{"compound": "SrPd2Ga3", "space_group": "No. 191", "method": "r2SCAN", "formation energy per atom [eV/atom]": -0.6}
{"compound": "WC-type VN", "space_group": "P-6m2", "experiment": "VN (Fm-3m): bulk modulus 268 GPa (single crystal, film, Voigt-Reuss-Hill average of measured single-crystal elastic constants)", "method": "r2SCAN", "bulk modulus K [GPa]": 358}